r²SCAN+rVV10 run on BaCdLa₂Se₅ (I4/mcm, No. 140), point defect V_{Se} (q = 0) (remark: unsure) finished: vacancy-induced change in total magnetic moment = 0.00 Bohr magnetons
r²SCAN run on NO₃Ti₄ (Pm3̄m, No. 221) finished: density = 5.44 g/cm^3, atomisation energy per atom = 6.39 eV per atom, total DOS at the Fermi energy = 0.575 per eV per atom
r²SCAN+rVV10 run on Na3TlF6 (P21/c) finished: E_form = -2.64 eV per atom
r²SCAN run on Ru2VSi (Fm-3m) finished: root-mean-square Fermi speed ⟨v_F²⟩^(1/2) = 2.18 10⁵ m/s, ħω_p,a = 2.18 eV, unscreened plasma frequency along b = 2.18 eV, unscreened plasma frequency along c = 2.18 eV
BEEF-vdW, on RPBE's structures run on PdTe₈Ti₄(0001) slab (P3̄m1, No. 164), slab: large finished: BEEF-vdW oxygen adsorption energy E_ads = -0.38 eV
HSEsol run on Ag16PbCd8Si7Se24S8 (Cm) finished: magnetic moment = 0.00 μ_B/atom
r²SCAN run on As₄Rh₆Sr (P6̄m2, No. 187) finished: volume = 15.8 Å^3/atom [observed: volume 15.66 Å³/atom (diffraction)]
r²SCAN run on F₆GeTi(011̄2) slab (R3, No. 146) finished: surface energy γ = 0.15 J m-2
r²SCAN+rVV10 run on HgIn6Te4 (P-1), (11-2) surface finished: vacuum work function = 4.10 eV
HSEsol run on Be₂GeO₁₈Si₇ (P1, No. 1) finished: calculated energy band gap = 7.08 eV
HSE06 run on BiIn₂LaO₆ (Pmn2₁, No. 31) finished: magnetic moment = 0.00 μ_B/atom
DD-r²SCANH with spin-orbit coupling run on CaYGaGeO6 (Pm) finished: calculated energy band gap = 6.32 eV
HSE06 run on LuBi3O6 (R-3) finished: calculated energy band gap = 3.61 eV
r²SCAN run on Ni3AuN (Pm-3m), face: (1 0 0) finished: surface energy of the most stable (100) termination = 1.30 J m-2, Φ_(100) (most stable termination) = 5.02 eV
r²SCAN run on YBiSc2(BO3)4 (P-1) finished: volume = 11.2 Å^3/atom
r²SCAN+rVV10 run on Bi₂K₆O(100) slab (C2/m, No. 12) finished: ionisation energy = 2.32 eV
r²SCAN run on AgAlZn (P3̄m1, No. 164) finished: E_form = 0.00 eV per atom
r²SCAN+rVV10 run on Hf₂PS₂ (P6₃/mmc, No. 194) finished: volume = 20.7 Å^3/atom
a search for surface states (r²SCAN) run on CrVO4-type indium phosphate finished: calculated total extent of surface states into the band gap = 0.19 eV, calculated extent of occupied surface states into the band gap = 0.17 eV, calculated intrusion of empty surface bands into the bulk gap = 0.03 eV
HSE06 run on copper(I) phosphide (Pm3̄m, No. 221) finished: E_form = 0.08 eV per atom [observed: Cu3P (P63cm): formation enthalpy -125 kJ/mol]
r²SCAN run on Zr2Si (I4/mcm) finished: mean energy for a set of vacant lattice sites = 3.40 eV
HSE06 run on LuO₃Rh (R3c, No. 161) finished: calculated lowest direct bandgap = 2.89 eV [observed: LuO3Rh (perovskite, Pnma): band gap 2.2 eV (approximate)]
r²SCAN run on BeO₉Si₄ (Aem2, No. 39) finished: density = 2.52 g/cm^3, energy above the convex hull of competing phases = 44 meV atom⁻¹, atomisation energy per atom = 6.41 eV per atom
r²SCAN+rVV10 run on strontium peroxide (I4/mmm, No. 139) finished: shear elastic modulus = 52 GPa, Young's modulus of elasticity = 131 GPa